HfNbRuN3 (P312, no. 149); GGA-PBEsol; computed energy band gap 0.00 eV
KCuCl2 (R-3m, no. 166); LDA (remark: without LO-TO splitting); maximum zone-center phonon frequency (no LO-TO splitting) 444 1/cm
TiIrCoAl (F-43m, no. 216), at p = 8 GPa; r²SCAN; a 5.921 angstrom; calculated density 10.43 g/cm³; mean nearest-neighbor separation 2.564 angstrom; smallest first-neighbour distance of titanium 2.564 angstrom; distance from Ti to its farthest first-shell neighbor 2.564 angstrom; ΔV/V -3.498 %
K2AuH5 (I4mm, no. 107); PBEsol+D3; average electron effective mass 0.81 m0
Ga5PAs4 (I-4m2, no. 119); PET-MAD-S 1.6 (machine-learned potential); lowest Γ-point phonon frequency excluding acoustic modes (imaginary reported as negative) 62.83 1/cm
HfZrSn2S8 (C2/m); r2SCAN+D3(BJ); computed energy band gap 0.30 eV
MnAl (P4/mmm, no. 123), at p = 15 GPa; WC (remark: doubtful: the cells may differ in a second way, such as a distortion that only some of them made, so their differences needn't come from the stated change); DOS within ~0.2 eV of E_F 1.032 states/eV per atom; average Fermi velocity 2.817 10⁵ m/s
W2RhCuAl8 (P312); GGA-PBEsol; bulk resistivity at room temperature 93.4 μΩ cm
Cs2CaMgI2Br4 (I4/mmm); r²SCAN; one-third of the trace of the high-frequency dielectric tensor 3.157; long-wavelength refractive index n_∞ averaged over polarisation directions 1.777; linear birefringence (e-ray index minus o-ray index) 0.031
MgZn3O4 (P-4m2, no. 115), constrained to the CdZn3O4 lattice; HSE; computed energy band gap 2.69 eV [experiment: MgZn3O4 (alloy, P63mc): band gap 3.83 eV (film, optical absorption)]
Pd2PtAg (P4/mmm, no. 123); SevenNet-0 (machine-learned potential); Voigt–Reuss–Hill shear modulus 45.67 GPa; E_Hill 125.0 GPa; C11 253.2 GPa; C12 82.78 GPa; C13 139.2 GPa; C33 191.8 GPa
FeNi2ZnN (P4/mmm); LDA (remark: doubtful: it includes the strain energy of another functional's geometry); E_form -0.27 eV per atom